Computed values

| compound | symmetry | system | method | volume [A^3/atom] | measured |
|---|---|---|---|---|---|
| Sc2V2AsP3O16 | Cm | spins alternating (001) planes | r2SCAN meta-GGA | 11 | - |
| Ir5RhCo10 | C222 | - | DFT (PBEsol) | 12 | - |
| Nb2TiTaC4 | P3m1 | - | DFT (PBEsol) | 12 | - |
| PbCuAsS4 | I-4 | I-4 order with 100% unlike pairs | SevenNet-0 (machine-learned potential) | 26 | - |
| C20H14P2O2 | P-1 | - | rVV10 | 10 | - |
| Al8PAs5Sb2 | R3m | +0.5% biaxial strain in the (11-20) plane | PET-OMat-S (machine-learned potential) | 25 | - |
| TaNiGa | Cmcm | -2% biaxial strain in the (010) plane | DFT (PBEsol) | 14 | - |
| ScSeTe | P-1 | - | r2SCAN meta-GGA | 27 | - |
| Ta6FeP2 | P-62m | - | r2SCAN meta-GGA | 16 | - |
| Bi-IV | - | - | HSE06 hybrid DFT | 32 | Bi (R-3m): volume 35.38 Å³/atom (diffraction) |
| C14H8Fe2N6O4S4 | P-1 | at 6 GPa | r²SCAN+D3(BJ) | 10 | C14H8Fe2N6O4S4 (P-1) at ambient pressure: volume 12.81 Å³/atom (273 K, diffraction) |
| AuSbAs | P213 | at 1 GPa | DFT (PBEsol) | 22 | - |
| TiV3C3 | R3m | +3% biaxial strain in the (0001) plane | r2SCAN meta-GGA | 11 | - |
| Cd5ZnSSe5 | P3m1 | - | DFT (PBEsol) | 27 | - |
| Si3C2Sn | P3m1 | at 4 GPa | CHGNet 0.3.0 (machine-learned potential) | 15 | - |
| PbZrN2 | R-3m | - | HISS | 15 | - |